tetragonal Ho2VMn5B2 (P4/mbm, no. 127) was studied in PBE, where its lattice constant a equals 9.241 Å and its cell length c equals 3.104 Å.
Within PBEsol0, InS (P63/mmc) is found to have a calculated Eg (direct) of 2.116 eV. In the lab, InS (Pnnm) shows a smallest direct gap of 2.44 eV (single crystal, 300 K, optical measurements).
TiMoN (I-4m2) (+2% uniaxial strain along [001]) was studied in r2SCAN, where its D(E) averaged from about 0.2 eV below to about 0.2 eV above EF equals 0.555 states/eV per atom.
rocksalt MgO (at p = 6 GPa) was studied in PET-OMat-S (machine-learned potential), where its average volume per atom equals 9 Å³/atom. As measured, MgO (Fm-3m) at ambient pressure has a volume of 9.35 Å³/atom (300 K, diffraction).
Cs3RbF4 (Cmmm) was studied in LDA, where its calculated electronic band gap equals 4.9 eV.
Within r2SCAN, hexagonal MoC (P63/mmc, no. 194) is found to have an average volume per atom of 10 Å³/atom.
Within PBE+D3, defect chalcopyrite CdGa2Se4 (biaxial ε∥ = +0.75%, (110) plane) is found to have a calculated electronic band gap of 1.4 eV. Measurements on unstrained CdGa2Se4 (I-4) find a band gap of 2.43 eV.
monoclinic TiMo2SnS8 (C2/m, no. 12) (+2.25% [100] uniaxial strain) was studied in PBEsol, where its maximum distance from Mo to its first-shell neighbors equals 2.413 Å and its average lateral strain equals -0.415 %.
orthorhombic ordered Zr0.25Ti0.75O2 (Cmmm, no. 65) was studied in MACE-MPA-0 (machine-learned potential), where its average volume per atom equals 11 Å³/atom.
Within PBE, a sheet of Hf2TiSe3Te3 is found to have a lattice constant a of 3.761 Å, a lattice constant b of 19.90 Å, a mean NN distance of 2.697 Å, a distance between the outermost atomic planes of 3.545 Å, a shortest center-to-vertex distance in the Se coordination polyhedron of 2.583 Å and a maximum distance from Se to its first-shell neighbors of 2.692 Å.
Within PBE, orthorhombic Ho2Sc2Co7Si2 (Pbam, no. 55) is found to have an average volume per atom of 15 Å³/atom.
Within r2SCAN, hexagonal perovskite RbNiCl3 (+1% [0001] uniaxial strain) is found to have a magnetic moment of 0.4 μ_B/atom.
Within AM05, monoclinic ordered Si0.5Ge2.5Sb4 (Pm, no. 6) is found to have a D(E) averaged from about 0.4 eV below to about 0.4 eV above EF of 0.364 states/eV per atom.
Within LDA, 2H-WSe2 is found to have an average volume per atom of 20 Å³/atom. Experiment gives it a volume of 20.26 Å³/atom (diffraction).
Within r2SCAN, orthorhombic CsBaBr3 (Pnma, no. 62) is found to have a crystal density of 4.054 g/cm³, a mean NN distance of 3.299 Å, a lattice constant a of 8.658 Å, a lattice constant b of 5.010 Å, a cell length c of 19.26 Å and an average distance from the Ba site to its 6 nearest neighbors of 3.281 Å. In the lab, CsBaBr3 (phase not stated) shows a density of 3.8 g/cm³ (single crystal, Eu-doped).
Within rev-vdW-DF2, tetragonal SrMgTi2O6 (I4mm, no. 107) (remark: doubtful) is found to have a hole effective mass mh* harmonically averaged over directions of 1.460 m_0.
Zr3AlC2 MAX phase (P63/mmc, no. 194) was studied in RPBE (remark: doubtful: it includes the strain energy of another functional's geometry), where its formation energy per atom equals -0.8 eV per atom.
WSnS3Te (P-6m2) was studied in PBE+D3(BJ), where its D(E) averaged from about 0.4 eV below to about 0.4 eV above EF equals 0.212 states/eV per atom.
Within PBE, D022 TiAl3 is found to have an average volume per atom of 16 Å³/atom.
Within PBE, rhombohedral ordered In0.5Ga0.5N (R-3m, no. 166) is found to have a lattice constant a of 3.175 Å, a cell length c of 15.63 Å, a crystal density of 7.762 g/cm³, a mean NN distance of 2.215 Å and a minimum distance from Ga to any other atom of 2.179 Å.
monoclinic TaVO5 (P21/m, no. 11) (biaxial ε∥ = -1.5%, (010) plane) was studied in PBEsol, where its hole effective mass mh* harmonically averaged over directions equals 2.274 m_0, its strain energy equals 6.083 meV/atom and its mean in-plane stress σ∥ (positive = tensile) equals -5.185 GPa.
Within LDA (VWN), Ge2SbGaTe5 (P3m1) (-1.5% biaxial strain in the (0001) plane) is found to have a D(E) averaged from about 0.2 eV below to about 0.2 eV above EF of 0.338 states/eV per atom.
Within PBEsol, tetragonal CaPd2P2 (I4/mmm, no. 139) (biaxial ε∥ = +3%, (001) plane) is found to have a D(E) averaged from about 0.2 eV below to about 0.2 eV above EF of 0.347 states/eV per atom, a strain energy of 13.93 meV/atom and a mean in-plane stress σ∥ (positive = tensile) of 4.412 GPa.
Within r2SCAN+D3(BJ), trigonal MoReSe3Te (P3m1, no. 156) (at p = 6 GPa) is found to have a D(E) averaged from about 0.2 eV below to about 0.2 eV above EF of 0.379 states/eV per atom, a spin polarisation of the electronic states near the Fermi level of 59.65 % and a highest spin moment of any atom of 0.837 μ_B.